DFT results

Calculations on WMoS2Se2 (P3m1) (-4.5% biaxial strain in the (0001) plane) with PBE+D3(BJ) (remark: without LO-TO splitting) yield a highest phonon wavenumber at q = 0 (without LO–TO splitting) of 453 1/cm.
Calculations on MnCuSeTe (Fmm2) with DFT (LDA) (remark: not the ground state) yield a net spin moment of 0.01 μB per atom.
With EAM (force field), we obtain for Al2Co2Ti (I4/mmm) ((001) in-plane biaxial strain of +2%, no out-of-plane cell relaxation) an energy difference ΔE with respect to the unstrained lattice of 7.244 meV per atom and a ⟨σ∥⟩ (tension positive) of 3.770 GPa.
Calculations on Ti2ScRbO6 (I-42m) (under an applied pressure of 2.5 GPa) with DFT-PBEsol yield a V/N of 11.0 Å³ per atom.
Calculations on AlAg2YH8 (I-4) with DFT-PBEsol yield an electron effective mass of 0.34 m_e.
With PBE+rVV10L, we obtain for bcc Mo (under an applied pressure of 20 GPa) an electronic DOS in a window of about ±0.2 eV centered on the Fermi energy of 0.607 states/eV per atom and a mean Fermi velocity ⟨vF⟩ of 8.385 10⁵ m/s.
Measurements on MgZnO2 (alloy, P63mc) find a band gap of 4.5 eV (film). With DFT-r2SCAN, we obtain for MgZnO2 (R3m) a theoretical band gap of 1.98 eV.
With DFT-PBE, we obtain for CuNa2SbI6 (P4/m) (remark: without LO-TO splitting) a highest phonon wavenumber at q = 0 (without LO–TO splitting) of 122 1/cm.